Fe3Pt8 (C2/m) | DFT-r2SCAN | formation energy: -0.26 eV per atom
Ge3Bi2Te6 (R3m), under 0.5 GPa | vdW-DF (remark: doubtful: the average over energy may be far from the value at the Fermi level itself, and can even change the other way) | density of states within about 0.4 eV of the Fermi level: 0.278 states/eV per atom
Ta2Cr2AlC3 (P63/mmc), (0001) plane strained biaxially by +1% | PBEsol+SOC | calculated band gap: 0.00 eV
α-Ta2C (P-3m1), (10-10) plane strained biaxially by -3% | DFT (LDA) | density of states within about 0.2 eV of the Fermi level: 0.260 states/eV per atom
C26H10N4S4 (P-1) | r2SCAN+D3(BJ) | volume: 11.6 Å³ per atom [measured: volume 12.22 Å³/atom (298 K, diffraction)]
HgMg7S6Se2 (P3m1) | DFT-r2SCAN | volume: 23.9 Å³ per atom
PtCoAl (P-62m) | DFT-r2SCAN | volume: 13.5 Å³ per atom
Pd8SbP2 (C2/m), (100) plane strained biaxially by -1.5% | DFT-r2SCAN | density of states within about 0.4 eV of the Fermi level: 0.349 states/eV per atom | energy relative to the unstrained cell: 5.597 meV/atom | mean in-plane stress, positive in tension: -4.038 GPa